First-principles data

VF$_{3}$ [Pm$\bar{3}$m] by vdW-DF-cx => V/N 14 Å³ per atom; vs measured: VF3 (R-3c): volume = 12.95 Å³/atom (diffraction)
CsLiAu$_{2}$F$_{8}$ [Imm2] by HISS+SOC => V/N 19 Å³ per atom
chalcopyrite-type CuPN$_{2}$, +0.75% uniaxial strain parallel to [110] by SG4 => V/N 9 Å³ per atom
Co$_{2}$RhNi$_{3}$Mg$_{6}$ [Immm], biaxially strained by +1% in the (001) plane by PET-MAD-S 1.6 (machine-learned potential) => V/N 14 Å³ per atom
Ru$_{2}$Co$_{2}$Ni [P2/m], biaxially strained by -3% in the (001) plane by PBEsol => V/N 11 Å³ per atom
InSbTe$_{2}$ [P4/mmm] by PBEsol => V/N 30 Å³ per atom
wurtzite GaAs [P63mc], -1.5% biaxial strain in the (11-20) plane by r2SCAN => V/N 22 Å³ per atom; vs measured: unstrained GaAs (F-43m): volume = 22.59 Å³/atom (diffraction)
CsYLuF$_{7}$ [Amm2] by SOGGA => V/N 17 Å³ per atom
RbAgAu2Se2 [C2/m] by r2SCAN+D3(BJ)-ATM => V/N 29 Å³ per atom
Pd$_{2}$Cu$_{2}$Zn [I4/mmm] by r2SCAN => V/N 13 Å³ per atom
La$_{2}$TaNbS$_{8}$ [C2] by MS1 => V/N 24 Å³ per atom
Co$_{3}$Si [Pm$\bar{3}$m] by HSE06 => V/N 12 Å³ per atom